Computed values

Formula  Symmetry  Theory  Cell volume per atom [Å3/atom]  measured
tetragonal Cu2InBS4  I-4, tetragonal  r2SCAN meta-GGA  17.4  -
orthorhombic Sc4Al2N  Cmmm, orthorhombic  r2SCAN+rVV10  17.8  -
tetragonal Fe4Ni15Si  P4/mmm, tetragonal  r2SCAN meta-GGA  10.8  -
orthorhombic Rb3NbTe2Se2  Fmm2, orthorhombic  r2SCAN+rVV10  38.9  -
orthorhombic Ga2AlN3  Imm2, orthorhombic  r2SCAN meta-GGA  11.1  -
WZn15Sn16As24N8  P1  r2SCAN meta-GGA  21.8  -
stannite-type Cu2CdSiTe4  -  r2SCAN meta-GGA  27.9  -
trigonal Ca2SeCl2  P-3m1, trigonal  r2SCAN+rVV10  26.6  -
triclinic NiGeO2  P1, triclinic  r2SCAN+U  12.6  -
trigonal Mg4Sb2O9  P-3c1, trigonal  r2SCAN meta-GGA  10.7  -
tetragonal Zr4MnCu  P4/mcc, tetragonal  r2SCAN meta-GGA  19.5  -
orthorhombic ThCu4Zn2Al6  Immm, orthorhombic  r2SCAN+rVV10  15.0  -
tetragonal W2CuAl5  P-4m2, tetragonal  DFT (PBEsol)  14.3  -
monoclinic KBa3LaIn4Bi5  Pc, monoclinic  r2SCAN+rVV10  35.0  -
monoclinic mercurous nitrate (HgNO3)  P21, monoclinic  r2SCAN meta-GGA  15.4  volume = 15.12 Å³/atom (diffraction)
t-barium tetrafluorostannate  -  r2SCAN+rVV10  16.7  -